[PBEsol] ZrO2 (space group P42/nmc) (remark: doubtful): hole effective mass (harmonic mean over directions) = 1.494 mₑ
[r²SCAN] ScVSn2 (space group Pmn21): electronic DOS in a window of about ±0.2 eV centered on the Fermi energy = 0.409 states/eV per atom, spin polarization near E_F = -35.59 %, largest on-site spin moment = 1.796 μB
[LDA] WSSe (space group R3m), atomically thin sheet, 2-layer (remark: doubtful): electron affinity χ = 3.7 eV
[r²SCAN] LiPd2Sn (space group Fm-3m), neutral palladium monovacancy, supercell size: 32 atoms, reference: pure elements: energy of formation = 0.8 eV
[PBEsol+D3] wurtzite cadmium sulfide (space group P6_3mc): volume = 24 Å³/atom [lab value: volume = 25.12 Å³/atom (diffraction)]
[PET-OMAD-S (machine-learned potential)] Mo2WO9 (space group P-3m1): volume = 14 Å³/atom
[LDA] thortveitite-type magnesium pyroarsenate, phosphorus on the arsenic site, 1 out of 6 (remark: doubtful: it includes the strain energy of another functional's geometry): substitutional energy = -4.0 eV
[PBE] SnGe2N4 (space group P2_1/m): volume = 14 Å³/atom
[r²SCAN] Ti3SnS8, niobium on the titanium site in a sheet, 1 out of 9 (remark: doubtful): substitutional energy = 0.9 eV
[MACE-MPA-0 (machine-learned potential)] HfZr2VN4 (space group Cmmm): formation energy from the elements = -1.5 eV/atom
[PBE+rVV10L] α-cristobalite silica(001) surface (space group P4_32_12), 8.8 Å thick layer: electron affinity χ = 4.6 eV [lab value: SiO2 (phase not stated): electron affinity = 0.9 eV]
[PET-MAD-S 1.6 (machine-learned potential)] B2 PdCu(110) surface (space group Pm-3m), 6.3 Å thick layer: surface energy γ = 1.7 J m⁻²
[PBE] NaLiHg (space group P-6m2), silver on the lithium site, 1 out of 12 (remark: doubtful): substitutional energy = 0.1 eV
[PBE+D3(BJ)] ordered TiCl1.5Br1.5 (space group Pm): electronic DOS in a window of about ±0.4 eV centered on the Fermi energy = 0.497 states/eV per atom, largest on-site spin moment = 0.117 μB
[PBE] LiNiOS(11-20) surface (space group R3m), 9.1 Å thick layer: work function Φ = 4.5 eV
[LDA] ordered Ba0.5Sr0.5Ga1.5Al0.5(11-20) surface (space group P3m1), 8.8 Å thick layer: work function Φ = 2.9 eV
[MACE-MPA-0+D3(BJ) (machine-learned potential)] SnSSe (space group P3m1): volume = 24 Å³/atom
[r²SCAN] ZrGa2-type TiAl2(010) surface, 18.2 Å thick layer: work function Φ = 4.3 eV
[PBEsol] CaZnHf2O4F4 (space group Cm): volume = 12 Å³/atom
[r²SCAN] ZrTi2N3(10-10) surface (space group P-3m1), 5.3 Å thick layer: average nearest-neighbour interatomic distance = 1.953 angstrom, separation of the film's two opposite outermost atomic planes = 4.163 angstrom, shortest nearest-neighbor distance = 1.909 angstrom
[PBE] Cs2NaTaS4 (space group Fddd) (remark: doubtful: it includes the strain energy of another functional's geometry): formation energy from the elements = -1.3 eV/atom
[WC] ZrNb2CN2 (space group C2/m): electronic DOS in a window of about ±0.4 eV centered on the Fermi energy = 0.372 states/eV per atom
[PBE] RbC8 (rubidium graphite) (space group P6/mmm), (10-10) facet, 17.1 Å thick layer: work function Φ = 2.5 eV
[optB88-vdW] LaRhGe3 (space group I4mm) (remark: doubtful: it includes the strain energy of another functional's geometry): formation energy from the elements = -0.7 eV/atom
[B3LYP+D4] 2H-CuGaO2 (space group P63/mmc), (10-10) surface, 10.2 Å film: VBM depth below vacuum = 5.9 eV
[PBE] ordered Ga0.5Al0.5P0.5Sb0.5 (space group Pmm2), neutral gallium antisite on the aluminum site, supercell size: 32 atoms: mean radial displacement of the defect's first coordination shell (positive outward) = 0.005 angstrom, maximum host-atom displacement = 0.016 angstrom
[r²SCAN] Au (gold) (space group Im-3m), (111) facet, 17.8 Å thick layer: work function Φ = 5.0 eV [lab value: Au (Fm-3m): work function = 5.31 eV ((111) face)]
[r²SCAN] Ti8C5 (space group R-3m): cell length a = 6.127 angstrom, cell length c = 14.86 angstrom [lab value: a = 6.115, c = 14.9 Å (trigonal ordered)]
[PW91] Mg3CdZn2O6 (space group P3m1), nitrogen on the oxygen site (site 2 of 6), 16.7% N-doped (remark: doubtful: the moment doesn't fit the electron count, so bands are partly filled on this k-mesh): net spin magnetization integrated over the cell = 0.780 μB, largest on-site spin moment = 0.476 μB
[PBE] HfO2 (space group P42/nmc), (100) surface, 3.6 Å film: VBM depth below vacuum = 6.1 eV
[PBE+U] ordered Mg0.5Cd0.5Cr2Se4 (space group F-43m): hole effective mass (harmonic mean over directions) = 0.504 mₑ, largest on-site spin moment = 3.231 μB
[HSE06@PBE] ordered Mg0.8Zn0.2O (space group C2/m): theoretical band-gap energy = 5.4 eV